formula, symmetry, system, theory, result, observed
CsBC4N4, "I4_1/a, tetragonal", "neutral N_B, 40-atom host supercell", HSEsol, calculated largest gap near E_F 3.456 eV; calculated gap between the highest occupied and lowest unoccupied levels 3.456 eV, -
chalcopyrite ZnGeP2, "I-42d, tetragonal", "Ir_Zn, 1 out of 8", DD-RSH-CAM, calculated largest gap near E_F 0.484 eV; calculated gap between the highest occupied and lowest unoccupied levels 0.000 eV; maximum site-projected spin moment 0.340 μB, "undoped ZnGeP2 (I-42d): band gap = 2.0 eV (single crystal, absorption edge and electroreflectance)"